ZnO in F-43m; SevenNet-0+D3(BJ) (machine-learned potential); heat of formation -1.47 eV per atom [observed: ZnO (wurtzite, P63mc): formation enthalpy -350 kJ/mol, or -1.81 eV/atom (300 K)]
rhombohedral lanthanum orthoferrite in R-3c; HSEsol; largest local spin magnetic moment μ_spin 4.016 μB [observed: LaFeO3 (Pnma): ordered moment 4.65 μB (for Fe, 43 K, neutron powder diffraction)]